DFT (r2SCAN) gives In2Al2NPAs2 in Pmm2 a calculated energy gap of 0.00 eV.
DFT (PBEsol) gives PbTi2N in R-3m a volume of 15.0 Å³/atom.
rVV10 gives C6H6Cl6FeO9Ru2 in P-1 a maximum spin magnetic moment on a single atom of 3.409 μB.
SevenNet-l3i5 (machine-learned potential) gives AgPt6Fe in P4/mmm (remark: without LO-TO splitting) a highest-frequency Γ mode without LO–TO splitting of 202 cm-1.
DFT (PBEsol) gives KLaHf2O6 in Amm2 an electron effective mass m* of 0.62 m_0.
hybrid DFT (HSE06) predicts that CuZr6P2 in P-62m (remark: without LO-TO splitting) has a highest-frequency Γ mode without LO–TO splitting of 302 cm-1.
DFT (LDA) predicts that HgB4O7 in Cmcm has a calculated energy gap of 3.20 eV.
hybrid DFT (HSE06) gives LaInS2 in R-3m (+3% biaxial strain in the (0001) plane, other dimensions held) a calculated energy gap of 2.35 eV.
SevenNet-l3i5 (machine-learned potential) gives Ru2Cr2Ti2ZrHf in P-4m2 an elastic stiffness c44 of 9.78 GPa, a Voigt-Reuss-Hill Poisson ratio ν_VRH of 0.442, a polycrystalline longitudinal sound velocity of 4.795 km/s, a vt (polycrystal) of 1.541 km/s and a Debye temperature (elastic) of 207.6 K.
DFT (r2SCAN) predicts that Lu2Sc6SbAs7 in Imm2 (+1% uniaxial strain along [010]) has a maximum distance from Sb to its first-shell neighbors of 2.903 Å and a mean transverse normal strain of -0.182 %.
PBEsol+DMFT gives Mn2Ag2NiO6 in R3 a long-time d-shell moment in the paramagnet (maximum over sites) of 2.950 μB and a maximum short-time (τ = 0) d-shell moment of 3.131 μB.
GW (G₀W₀@r2SCAN) gives enargite-type copper selenophosphate (uniaxial [100] strain of +3%) (remark: doubtful: the result may owe much to the strain of another method's geometry) a calculated energy gap of 0.58 eV. In experiments on Cu3PSe4 (Pmn21), the optical gap is 1.4 eV (at room temperature, by diffuse reflectance, on a powder).
OFR2 predicts that CoTiB2 in P21/c has a calculated energy gap of 0.00 eV.
PET-MAD-S 1.6 (machine-learned potential) gives β-cristobalite silica in I-42d ((100) biaxial strain, ε = +2.4%) a strain-induced change in total energy of 5.484 meV atom⁻¹ and a mean in-plane stress (negative in compression) of 2.497 GPa.
SCAN gives Pt4GeSi in P4/mmm a ΔHf of -0.73 eV/atom.
hybrid DFT (HSE06) gives SnCuAu2 in R3m a ΔHf of -0.03 eV/atom.
BEEF-vdW predicts that Zn2Mo2C in P63/mmc has a near-Fermi-level density of states (DOS, window half-width ≈ 0.2 eV) of 0.792 states/eV per atom.
MACE-MPA-0 (machine-learned potential) gives In4B2N3As3 in P3m1 (remark: doubtful: it relaxed to a cell whose proportions differ from the given one's by over 8%; without LO-TO splitting) a highest-frequency Γ mode without LO–TO splitting of 691 cm-1.
hybrid DFT (HSE06) gives Ni2Ru2CoRh in Cm a calculated energy gap of 0.00 eV.
PET-OMat-S (machine-learned potential) gives La2NiSb in Pnma a ΔHf of -0.82 eV/atom.
DFT (LDA) gives AlGaN2 in P-3m1 a calculated energy gap of 1.59 eV.
hybrid DFT (HSE06) predicts that Ag3Co in Pm-3m (remark: without LO-TO splitting) has a highest-frequency Γ mode without LO–TO splitting of 174 cm-1.
DFT (r2SCAN) predicts that Al3GaPd4La2 in P-4m2 (-3.6% strain along the [001] axis, no transverse cell relaxation) has an average distance from each atom to its closest neighbor of 2.631 Å, a shortest center-to-vertex distance in the Pd coordination polyhedron of 2.430 Å and a maximum distance from Pd to its first-shell neighbors of 2.535 Å.
r2SCAN+D3(BJ)+SOC gives C3F3BrN2S3 in P21/m (on the lattice of C3H3BrN2S3) (remark: doubtful) a directional harmonic mean hole mass ⟨1/mh*⟩⁻¹ of 1.947 m_0.